Computed values

[PBE] ZrGeTe4 (space group Cmc2_1, #36): harmonic mean of the directional hole effective masses = 0.432 mₑ
[PBEsol] ordered In0.5Al1.5O3 (space group R3, #146): effective mass of electrons = 0.36 mₑ
[PET-MAD-S 1.6 (machine-learned potential)] ordered InSb0.25As0.75 (space group P-43m, #215): bulk modulus B0 = 52 GPa
[r²SCAN] tetragonal barium titanate: volume = 13 Å^3/atom; vs experiment: volume = 12.86 Å³/atom (diffraction)
[r²SCAN] Ni3Sn2Bi2 (space group C2/m, #12), -3% biaxial strain in the (010) plane, other dimensions held: N(E) within ~0.2 eV of EF = 0.385 states/eV per atom, E_strain = 24.70 meV/atom, mean in-plane stress σ∥ (positive = tensile) = -7.533 GPa
[PBE] Co4Ni3Cu (space group Pmmm, #47): magnetic moment per atom = 1.1 μB/atom
[PBEsol] HfSi3O8 (space group C2/m), on the lattice of TiSi3O8: calculated direct gap Eg,dir = 3.528 eV
[PBEsol] InBN2 (space group R3m): volume = 10 Å^3/atom